Computed values

AgRu3 (space group I4/mmm) / DFT-PBEsol / electronic DOS in a window of about ±0.2 eV centered on the Fermi energy 1.280 states/eV per atom / ⟨vF⟩ 3.701 10⁵ m/s / Voigt–Reuss–Hill shear modulus 131.8 GPa / modulus of elasticity (Hill average) 340.7 GPa / elastic stiffness coefficient c11 393.3 GPa / elastic stiffness coefficient c12 222.4 GPa
cubic SrF₂ / DFT-PBEsol / bulk modulus 74 GPa [experimental value: bulk modulus = 70 GPa (cubic, polycrystal, 293 K)]
galena (PbS) (space group Fm3̄m, No. 225), under 1 GPa / DFT-PBEsol / average volume per atom 25 Å³ per atom [experimental value: PbS (Fm-3m) at ambient pressure: volume = 26.06 Å³/atom (250 K, diffraction)]
Cd₂MgTe₃ (space group I4̄m2, No. 119) / PET-OMat-S (machine-learned potential) / average volume per atom 36 Å³ per atom
half-Heusler PtYSb / WC / calculated E_gap 0.3 eV [experimental value: band gap = 0.16 eV (high-temperature resistivity)]
B2 MoW / DFT-PBEsol / cell length a 3.144 angstrom / density 14.95 g/cm³ / mean nearest-neighbour (NN) spacing 2.723 angstrom
ZnCd₂Te₃ (space group I4̄m2, No. 119) / PET-OMAD-S (machine-learned potential) / Voigt–Reuss–Hill shear modulus 16.69 GPa / modulus of elasticity (Hill average) 44.31 GPa / elastic stiffness coefficient c11 68.22 GPa / elastic stiffness coefficient c12 23.34 GPa / elastic stiffness coefficient c13 36.14 GPa / elastic stiffness coefficient c33 56.55 GPa
Cd2TiSnO6 (space group R3) / PET-OMAD-S (machine-learned potential) / transverse sound velocity vt of the polycrystalline aggregate 2.568 km/s / Debye temperature from elastic constants 372.3 K
AuBaP (space group P6₃/mmc, No. 194) / DFT-PBEsol / electronic DOS in a window of about ±0.2 eV centered on the Fermi energy 0.153 states/eV per atom / Voigt–Reuss–Hill shear modulus 36.74 GPa / modulus of elasticity (Hill average) 93.30 GPa / elastic stiffness coefficient c11 133.5 GPa / elastic stiffness coefficient c12 43.73 GPa / elastic stiffness coefficient c13 44.19 GPa
CuLi₂P (space group P6₃/mmc, No. 194) / DFT-PBEsol / cell length a 3.973 angstrom / c 7.690 angstrom / density 3.425 g/cm³ / mean nearest-neighbour (NN) spacing 2.424 angstrom [experimental value: a = 4.048, c = 7.709 Å (150 K, diffraction)]
CuAu-ordered AlGaN₂, +0.8% (001) biaxial strain / LAK / electron effective mass 0.27 m₀
InAgAu (space group F4̄3m, No. 216) / DFT-PBEsol / lowest zone-center optical phonon frequency (negative if imaginary) 110.3 cm^-1 / dimensionless electron–phonon coupling λel-ph 0.839 / electron mean free path (EMFP) at 300 K 8.704 nm
Ru₂YGe₂ (space group I4/mmm, No. 139) / PET-OMAD-S (machine-learned potential) (remark: without LO-TO splitting) / highest phonon wavenumber at q = 0 (without LO–TO splitting) 293 cm^-1
HfZr₃ (space group Pm3̄m, No. 221) / LDA (VWN) / electronic DOS in a window of about ±0.2 eV centered on the Fermi energy 1.409 states/eV per atom / ⟨vF⟩ 4.658 10⁵ m/s
zinc-blende CdTe, under uniaxial strain of +1.5% in the [001] direction / DFT-PBE / electron effective mass 0.05 m₀ [experimental value: unstrained CdTe (F-43m): electron mass = 0.11 m_e (298 K)]
half-Heusler AlLiSi, under 2.5 GPa / DFT-HSE06 / calculated E_gap 0.6 eV
AgMo3 (space group Pm-3m) / TPSS / calculated E_gap 0.0 eV
K4BeAs2 (space group R-3m) / DFT-PBEsol (remark: without LO-TO splitting) / highest phonon wavenumber at q = 0 (without LO–TO splitting) 778 cm^-1
CuRh (space group P-3m1), on the lattice of RuRh / WC+SOC / electronic DOS in a window of about ±0.2 eV centered on the Fermi energy 1.180 states/eV per atom / ⟨vF⟩ 3.098 10⁵ m/s
AuCs (space group Pm3̄m, No. 221), under 3 GPa / DFT-PBEsol / bulk modulus 30 GPa
antifluorite Li2S (space group Fm-3m), +2.4% biaxial strain in the (111) plane / DFT-PBE / reciprocal of the direction-averaged inverse hole effective mass 0.745 m₀
Zn₂CdSSe₂ (space group I4̄m2, No. 119), in the unit cell of MgZn₂SSe₂ / mBJ / electron effective mass 0.21 m₀
Ta2NbCN2 (space group P3m1) / DFT-r2SCAN / ρ(300 K) 22 μΩ·cm
fluorite-type Al₂Pt (space group Fm3̄m, No. 225), under 3 GPa / DFT (LDA) (remark: without LO-TO splitting) / highest phonon wavenumber at q = 0 (without LO–TO splitting) 313 cm^-1